{"formula": "NiH", "sg": "Pm3̄m", "xc": "DFT (r2SCAN)", "calculated band-gap energy [eV]": 0.00}
{"formula": "ilmenite-type MnNaCl₃", "xc": "r2SCAN+U", "calculated smallest direct gap [eV]": 4.56}
{"formula": "IrO2H", "sg": "Pnnm", "xc": "r2SCAN+rVV10", "formation enthalpy [eV/atom]": -0.85}
{"formula": "Na2TiN2", "sg": "Ibam", "xc": "HSEsol", "calculated smallest direct gap [eV]": 3.08, "volumetric mass density [g cm⁻³]": 2.82, "ΔE vs. competing phases [meV/atom]": 37}
{"formula": "CoRb₂S₃", "sg": "C2/m", "xc": "DFT (r2SCAN)", "maximum local moment m_max [μB]": 2.39, "magnetization [T]": 0.00, "ferromagnetic stabilization energy relative to the lowest competing magnetic order [meV per magnetic atom]": -80}
{"formula": "Mg5Tl", "sg": "Cm", "xc": "DFT (r2SCAN)", "volumetric mass density [g cm⁻³]": 3.89, "ΔE vs. competing phases [meV/atom]": 34, "cohesive energy [eV/atom]": 1.77, "Fermi-level density of states [per eV per atom]": 0.37}
{"formula": "SrLaFeO3", "sg": "R-3m", "xc": "r2SCAN+U", "volumetric mass density [g cm⁻³]": 5.14}
{"formula": "AlIn₃N₄", "sg": "Pmn2₁", "xc": "an optimally tuned hybrid (PBE-based)", "tuned short-range Hartree–Fock exchange fraction [%]": 18.5, "spatial spread of the Wannier orbital on which the hybrid functional is tuned [Å²]": 2.05}
{"formula": "Pb₅Hg₇Pt₂Rh₄", "sg": "Cm", "xc": "r2SCAN+rVV10", "V/N [Å^3/atom]": 21.1}
{"formula": "NH4Cl3", "sg": "R3m", "xc": "rev-vdW-DF2", "formation enthalpy [eV/atom]": -0.53}
{"formula": "Cs3AsCl6", "sg": "R-3c", "xc": "DFT (r2SCAN)", "volumetric mass density [g cm⁻³]": 2.99, "ΔE vs. competing phases [meV/atom]": 25, "cohesive energy [eV/atom]": 2.99}
{"formula": "HfMoO₇Te", "sg": "P1̄", "xc": "r2SCAN+D4", "volumetric mass density [g cm⁻³]": 5.25, "ΔE vs. competing phases [meV/atom]": 24}
{"formula": "AlRuFeTi", "sg": "P4/nmm", "xc": "DFT (r2SCAN)", "calculated band-gap energy [eV]": 0.00}
{"formula": "SnP₂S₆", "sg": "R3", "xc": "DFT (PBE)", "V/N [Å^3/atom]": 27.3}
{"formula": "USiSe", "sg": "I4/mmm", "xc": "DFT (PBE)", "formation enthalpy [eV/atom]": -0.77}
{"formula": "TiAgLaO₄", "sg": "P4/nmm", "xc": "hybrid DFT (HSE06)", "net magnetization [μ_B/atom]": 0.00}
{"formula": "Ti₄SiC₃ MAX phase", "xc": "DFT (r2SCAN)", "V/N [Å^3/atom]": 11.6}
{"formula": "LiSbBr₄", "sg": "P2/m", "xc": "HSE06+D3", "calculated band-gap energy [eV]": 2.37}
{"formula": "V₃LiO₆", "sg": "P1", "xc": "spin-polarised G₀W₀@HSE06", "onset of empty d states above EC in HSE06-based G0W0 [eV]": 0.00}
{"formula": "FeNa₅O₃", "sg": "Cm", "xc": "DFT (r2SCAN)", "V/N [Å^3/atom]": 17.4}
{"formula": "NiZr₂As₂", "sg": "P6₃/mmc", "xc": "hybrid DFT (HSE06)", "calculated band-gap energy [eV]": 0.00}
{"formula": "double perovskite YSr₂SbO₆", "xc": "an optimally tuned hybrid (PBE-based, with a spin-orbit correction)", "calculated difference between the minimum direct gap and the fundamental gap with the optimally tuned hybrid functional [eV]": 0.07}
{"formula": "NiCeLi", "sg": "Pnma", "xc": "DFT (r2SCAN)", "remark": "the magnetic order is undecided", "maximum local moment m_max [μB]": 0.79, "magnetization [T]": 0.20, "magnitude of the spin polarisation P at the Fermi energy [%]": 47, "ferromagnetic stabilization energy relative to the lowest competing magnetic order [meV per magnetic atom]": 3.9}
{"formula": "elpasolite VKCs₂F₆", "observed": "volume 18.51 Å³/atom (diffraction)", "xc": "DFT (r2SCAN)", "V/N [Å^3/atom]": 18.5}
{"formula": "Mn₂PrSb₃O₁₂", "sg": "P3", "xc": "DFT (r2SCAN)", "formation enthalpy [eV/atom]": -2.01}
{"formula": "SnLi₉", "sg": "I4₁/a", "xc": "DFT (r2SCAN)", "V/N [Å^3/atom]": 19.3}
{"formula": "ThK₂I₆", "sg": "P3̄1m", "xc": "hybrid DFT (HSE06)", "calculated band-gap energy [eV]": 4.27}
{"formula": "BiAcTe", "sg": "Pnma", "xc": "DFT (r2SCAN)", "ΔE vs. competing phases [meV/atom]": -82, "Fermi-level density of states [per eV per atom]": 0.01}
{"formula": "HgF", "sg": "I4/mmm", "observed": "density 8.73 g/cm³ (given as specific gravity)", "xc": "r2SCAN+D4", "volumetric mass density [g cm⁻³]": 10.04, "ΔE vs. competing phases [meV/atom]": -103}
{"formula": "TlYSe2", "sg": "R-3m", "case": "gap: HSE06, wavelength: 589, thickness: 500", "xc": "r2SCAN+rVV10 with independent particles and HSE06's gap, at 589 nm", "n(589 nm)": 2.99, "optical birefringence at 589 nm": 0.140}
{"formula": "WCrBa₂O₆", "sg": "I4/mmm", "xc": "r2SCAN+U", "volumetric mass density [g cm⁻³]": 7.29}
{"formula": "FeCs₂Br₆", "sg": "Fm3̄m", "xc": "r2SCAN+U", "V/N [Å^3/atom]": 34.1}